Simulation summary

NbOI2 [C2/m], on the lattice of NbOBr2 / HSE06+D3 / average nearest-neighbour interatomic distance 2.333 Å / average I-site bond length (2 nearest neighbors) 2.758 Å
SiF4 [C2/c], -1% biaxial strain in the (001) plane / rVV10 / ΔE vs. the undeformed cell 0.215 meV per atom / mean biaxial stress (tension positive) -0.250 GPa
ordered HgS0.25Se0.5Te0.25 [R3m] / DFT (PBEsol) / cell volume per atom 29.4 A^3/atom
YCu2GeP [I4mm] / MACE-MPA-0 (machine-learned potential) / elastic stiffness c44 45.58 GPa / VRH Poisson's ratio 0.299 / longitudinal sound velocity v_l (polycrystalline) 4.879 km s⁻¹ / v_t (polycrystal) 2.611 km s⁻¹ / Debye temperature (elastic) 343.5 K
AuCuAgSn [Ama2] / DFT (PBEsol) / cell volume per atom 17.0 A^3/atom
Ca2PtCuAl4 [Amm2] / DFT (PBEsol) / cell volume per atom 19.0 A^3/atom
LaLu2TaO7 [Cmcm], +1.5% biaxial strain in the (001) plane, other dimensions held / r2SCAN meta-GGA / average nearest-neighbour interatomic distance 2.102 Å / smallest first-neighbour distance of tantalum 1.997 Å / longest center-to-vertex distance in the Ta coordination polyhedron 2.003 Å
ordered Mg0.25Cd0.75Te [Fmm2] / TASK / calculated E_g 2.50 eV
Sn2Pb3Se3Te2 [R-3m] / PET-MAD-S 1.6 (machine-learned potential) / ΔE_f -0.50 eV atom⁻¹
PbTe [P6_3/mmc] / WC / cell volume per atom 33.8 A^3/atom [expt.: PbTe (Fm-3m): volume = 33.36 Å³/atom (120 K, diffraction)]
Ba5TaSb3O15 [P3m1] / DFT (PBEsol) / m_e* 0.41 m0
rhombohedral V2O3, +1% biaxial strain in the (11-20) plane, other dimensions held / r2SCAN meta-GGA / optical reflectance for 589 nm light 12.12 % / real part of the complex refractive index at 589 nm 1.805 / 589 nm extinction coefficient 0.589 / real part of the complex refractive index at 193 nm 2.684 / 193 nm extinction coefficient 1.247
HfZr2MoTe8 [C2/m] / r2SCAN+rVV10 / ΔE_f -0.75 eV atom⁻¹
CaBeNH [P3m1] / SevenNet-0 (machine-learned potential) / cell volume per atom 10.3 A^3/atom
CaGe2P2 [R-3m], -1.6% biaxial strain in the (0001) plane / PET-MAD-S 1.6 (machine-learned potential) / ΔE vs. the undeformed cell 3.863 meV per atom / mean biaxial stress (tension positive) -1.955 GPa
Sr2Ni4CuSb3 [P-4m2] / r2SCAN meta-GGA / mass per unit volume 7.157 g/cc / average nearest-neighbour interatomic distance 2.686 Å / a 4.387 Å / unit-cell parameter c 10.11 Å / mean first-shell distance at the Ni site 2.530 Å